Computed values

According to PET-OMat-S (machine-learned potential), MnBeZn₂O₄ (space group I4̄2m) has a volume of 11.1 Å³/atom.
According to Stillinger-Weber (force field), 2H-zinc(II) selenide (+1% axial strain in the [112̄0] direction) has a volume of 22.9 Å³/atom. In experiments on unstrained ZnSe (P63mc), the volume is 22.39 Å³/atom (diffraction).
At the r2SCAN+D3(BJ) level, HfSe (space group P4/nmm) shows a volume of 19.5 Å³/atom.
According to PBEsol, IrPtGe₄ (space group P4/mmm) has a volume of 17.5 Å³/atom.
At the PET-MAD-S 1.6 (machine-learned potential) level, MgScB4 (space group Pmmm) (1 + 1 superlattice) shows a volume of 9.7 Å³/atom.
According to PBEsol, bixbyite aluminium oxide (space group Ia3̄) has a volume of 8.8 Å³/atom. As measured, Al2O3 (R-3c) has a volume of 8.50 Å³/atom (diffraction).
At the SevenNet-l3i5+D3(BJ) (machine-learned potential) level, SrZrSi₂O₇ (space group Cmcm) shows a volume of 13.2 Å³/atom. Measurements on SrZrSi2O7 (P21/c) find a volume of 13.28 Å³/atom (295 K, diffraction).
At the PET-OMat-S (machine-learned potential) level, cobalt phosphosulphide (space group Pmn2₁) shows a volume of 13.6 Å³/atom.
According to r2SCAN, Mg₂Sn₂P₃As (space group C2) (biaxially strained by +0.75% in the (001) plane) has a volume of 25.9 Å³/atom.
According to HISS, Pd₁₀ZnHg (space group C2/m) has a volume of 15.2 Å³/atom.
At the PBEsol level, NaPSe3 (space group C2/m) shows a volume of 25.0 Å³/atom.
According to PBEsol, HfZr₃N₄Se₂ (space group Cm) has a volume of 14.9 Å³/atom.
According to PBEsol, Cs₂ZnCl₂Br₂ (space group I4/mmm) has a volume of 32.0 Å³/atom.
According to vdW-DF3-opt1, Nb₁₁Os (space group Immm) has a volume of 17.2 Å³/atom.
According to r2SCAN+SOC, Sn3NbGa2N2 (space group P3m1) has a volume of 19.4 Å³/atom.
At the PBEsol level, Ba₂Au₄ZnGaIn₂ (space group C222) shows a volume of 24.0 Å³/atom.
At the rVV10 level, CoCuCrS4 (space group P222) shows a volume of 20.1 Å³/atom.
According to r2SCAN, LaPtAsF (space group P4/nmm) has a volume of 18.1 Å³/atom.
According to r2SCAN+rVV10, Sn₂PtWS₃Se₅ (space group Pm) (remark: doubtful: it relaxed to a cell whose proportions differ from the given one's by over 8%) has a volume of 23.5 Å³/atom.
According to r2SCAN, Ca₂AgAl₇ (space group P4mm) has a volume of 20.6 Å³/atom.
According to r2SCAN, KIrSe₂ (space group P3̄m1) has a volume of 23.2 Å³/atom.
According to r2SCAN+SOC, V₃PdCu (space group I4mm) has a volume of 13.2 Å³/atom.
At the HSE06 level, TiTaRu₄Al₂ (space group P4/mmm) shows a volume of 14.0 Å³/atom.
At the TM level, cobalt monoboride (space group Cmcm) shows a volume of 7.6 Å³/atom. In experiments on CoB (Pnma), the volume is 7.86 Å³/atom (diffraction).
According to PBEsol, TaNbRh2In (space group Cmcm) has a volume of 16.6 Å³/atom.
According to PET-OMat-S (machine-learned potential), CoNi₈ (space group I4/mmm) has a volume of 10.8 Å³/atom.
According to HISS, Ca₂LaBiO₆ (space group R3̄) has a volume of 15.1 Å³/atom.
At the r2SCAN level, hexagonal lanthanum(III) oxide (space group P3̄m1) (+3% axial strain in the [112̄0] direction) shows a volume of 16.5 Å³/atom. In the lab, unstrained La2O3 (Ia-3) shows a volume of 18.62 Å³/atom (diffraction).
According to PBEsol, iron monotelluride (space group P6₃/mmc) has a volume of 17.3 Å³/atom. As measured, it has a volume of 17.67 Å³/atom (diffraction).
According to HISS, Ga2NAs (space group P3m1) has a volume of 16.3 Å³/atom.
According to HSE06+D3(BJ), tetradymite-type Sb₂SeTe₂ (P = 4 GPa) has a volume of 26.8 Å³/atom. Measurements on Sb2SeTe2 (R-3m) at ambient pressure find a volume of 30.32 Å³/atom (302 K, diffraction).
According to SevenNet-0 (machine-learned potential), Ba2ZnGe (space group Fm-3m) has a volume of 33.8 Å³/atom.